Computed values

| compound | symmetry | case | method | remark | result | experimental value |
|---|---|---|---|---|---|---|
| Sb2GeO5 | Cmc21 | - | PBEsol | - | hole mass (harmonic mean over directions) 2.373 m_e; shear modulus (Hill average) 32.77 GPa; Young's modulus (Hill average) 83.84 GPa; Poisson's ratio (Hill average) 0.279; longitudinal speed of sound in a polycrystal 4.282 km/s | - |
| Al6AsP2Sb3 | No. 156 | +3% biaxial strain in the (11-20) plane, other dimensions held | r²SCAN | without LO-TO splitting | top optical phonon 409 cm-1 | - |
| MgNi2Zr | No. 123 | - | TPSS | - | volume 15.5 Å³/atom | - |
| NaSr2O6I | R-3 | - | SevenNet-l3i5+D3(BJ) (machine-learned potential) | without LO-TO splitting | top optical phonon 696 cm-1 | NaSr2O6I (P21/c): highest zone-centre phonon = 725 cm⁻¹ (powder, Raman spectroscopy) |